{"formula": "PbSi₃C₃Sn", "sg": "P3m1", "xc": "rev-vdW-DF2", "remark": "doubtful: the k-mesh, or the interpolation on it, may be too coarse", "average DOS within approximately ±0.2 eV of the Fermi level [states/eV per atom]": 0.207}
{"formula": "HfTiN₂(100) surface", "sg": "P4/nmm", "case": "slab thickness = 7.8 Å", "xc": "PET-OMAD-S (machine-learned potential)", "surface energy [J m-2]": 2.79}
{"formula": "orthorhombic MgGeN₂(010) surface", "sg": "Pna2₁", "case": "slab thickness = 16.6 Å", "xc": "GGA-PBEsol", "surface energy [J m-2]": 1.80}
{"formula": "ZrGeSi", "sg": "F222", "xc": "PET-OMat-S (machine-learned potential)", "average volume per atom [Å^3/atom]": 17.6}
{"formula": "In3NAsSb", "sg": "P3m1", "case": "(11-20) surface, 4.2 Å film", "xc": "GGA-PBEsol", "calculated minimum direct band gap [eV]": 1.307}
{"formula": "InGaPSb", "sg": "R3m", "case": "(11-20) surface, 4.3 Å film", "xc": "GGA-PBE", "mean nearest-neighbor separation [angstrom]": 2.476, "vertical distance between the film's topmost and bottommost nuclei [angstrom]": 3.237, "min. internuclear distance [angstrom]": 2.322}
{"formula": "Al2PSb", "sg": "R3m", "case": "(11-20) surface, 10.3 Å film", "xc": "GGA-PBE", "VBM depth below vacuum [eV]": 4.77}
{"formula": "Ge", "xc": "GFN1-xTB (tight binding)", "average DOS within approximately ±0.4 eV of the Fermi level [states/eV per atom]": 0.061}
{"formula": "HfZrSi₂(100) surface", "sg": "Pmn2₁", "case": "slab thickness = 5.6 Å", "xc": "GGA-PBEsol", "surface energy [J m-2]": 2.05}
{"formula": "LaMn₂Si₂(101) surface", "sg": "I4/mmm", "case": "slab thickness = 11.3 Å", "xc": "revPBE", "average DOS within approximately ±0.2 eV of the Fermi level [states/eV per atom]": 0.759, "degree of spin polarisation around EF [%]": -18.28, "largest local magnetic moment (spin contribution) [μB]": 2.995}
{"formula": "Nb3Ga2", "sg": "P4/mbm", "xc": "GGA-PBE", "average volume per atom [Å^3/atom]": 17.0, "expt.": "volume = 16.77 Å³/atom (diffraction)"}
{"formula": "LaPd2As2", "sg": "I4/mmm", "case": "(100) surface, 12.7 Å film", "xc": "GGA-PBE", "remark": "doubtful: it includes the strain energy of another functional's geometry", "surface energy [J m-2]": 0.98}
{"formula": "ScGe₂SbSe₅", "case": "Bi on the Se site (Bi_Se) (next to 6 Ge) in a sheet, 20% Bi substitution", "xc": "rSCAN", "calculated ε(lowest unoccupied) − ε(highest occupied) [eV]": 0.000}
{"formula": "α-NaFeO2-type SrHfN₂(112̄0) surface", "sg": "R3̄m", "case": "slab thickness = 4.9 Å", "xc": "LDA", "calculated minimum direct band gap [eV]": 0.175}
{"formula": "W₃Se₅S", "case": "two-dimensional crystal", "xc": "GGA-PBEsol", "remark": "doubtful", "CBM depth below vacuum [eV]": 3.45}
{"formula": "CuPt-ordered InGaSb₂", "sg": "R3m", "case": "neutral antisite Ga on the Sb sublattice (Ga_Sb) (next to 1 Ga and 3 In), cell size N_atoms = 28", "xc": "HSE06", "remark": "doubtful", "M_tot per cell [μB]": 0.000}
{"formula": "Mg₃H₂Cl₄(100) surface", "sg": "I4/mmm", "case": "slab thickness = 3.6 Å", "xc": "PBE+D3", "CBM depth below vacuum [eV]": 3.21}
{"formula": "NbTiO4", "sg": "Cmmm", "case": "(010) surface, 13.6 Å film", "xc": "r²SCAN", "average DOS within approximately ±0.2 eV of the Fermi level [states/eV per atom]": 0.544}
{"formula": "PbCdSeTe(112̄0) surface", "sg": "R3m", "case": "slab thickness = 8.5 Å", "xc": "r²SCAN", "surface energy [J m-2]": 0.24}
{"formula": "In₃Ga₂P₄As(112̄0) surface", "sg": "R3m", "case": "slab thickness = 4.1 Å", "xc": "LDA", "CBM depth below vacuum [eV]": 3.71}
{"formula": "wurtzite MgO(112̄0) surface", "sg": "P6₃mc", "case": "slab thickness = 8.3 Å", "xc": "GGA-PBE", "surface energy [J m-2]": 1.33, "expt.": "MgO (Fm-3m): surface energy = 1.2 J/m² (single crystal, solid-vapour)"}
{"formula": "TiTaSi₄(010) surface", "sg": "Amm2", "case": "slab thickness = 5.3 Å", "xc": "GGA-PBEsol", "work function [eV]": 4.69}
{"formula": "Sc2In2AlN5", "sg": "Imm2", "xc": "optB88-vdW", "remark": "doubtful: it includes the strain energy of another functional's geometry", "enthalpy of formation [eV atom⁻¹]": -0.97}
{"formula": "Ag₅Cl₃IBr", "sg": "Imm2", "xc": "GGA-PBE", "remark": "doubtful: it includes the strain energy of another functional's geometry", "alloy formation enthalpy from the Immm parent compounds Ag₅Cl₃I₂ and Ag₅Cl₃Br₂ [meV atom⁻¹]": 1.256}
{"formula": "α-SnS(010) surface", "case": "slab thickness = 10.1 Å", "xc": "revTPSS", "CBM depth below vacuum [eV]": 4.19, "expt.": "SnS (Pnma): electron affinity = 3.65 eV (single crystal, 300 K, XPS and IPES)"}
{"formula": "GeSb2SeTe3", "sg": "R3m", "case": "sheet, 1 layer", "xc": "vdW-DF-cx", "enthalpy of formation [eV atom⁻¹]": -0.09}
{"formula": "TiO₂", "case": "(110)-oriented slab, ≈10-Å-thick layer", "xc": "HSE03", "calculated electronic band gap [eV]": 2.65}
{"formula": "ScVTa₂O₈", "sg": "Imm2", "xc": "SCAN", "total magnetic moment per atom [μB/atom]": 0.17}
{"formula": "orthorhombic ZnSiN₂", "xc": "GGA-PBE", "enthalpy of formation [eV atom⁻¹]": -0.77}
{"formula": "As2Te3", "sg": "C2/m", "case": "neutral Te vacancy (site 1 of 3), 30-atom cell", "xc": "PBE+D3(BJ)", "average outward relaxation of the first-neighbor shell around the defect [angstrom]": 0.055, "maximum displacement of a host atom from its unrelaxed position [angstrom]": 0.108}
{"formula": "Sr₂HfZrO₆", "sg": "I4/m", "xc": "SevenNet-l3i5+D3(BJ) (machine-learned potential)", "average volume per atom [Å^3/atom]": 13.9}
{"formula": "ilmenite MgSnO₃(0001) surface", "case": "slab thickness = 4.7 Å", "xc": "rigid-ion Morse (force field)", "surface energy [J m-2]": 0.92}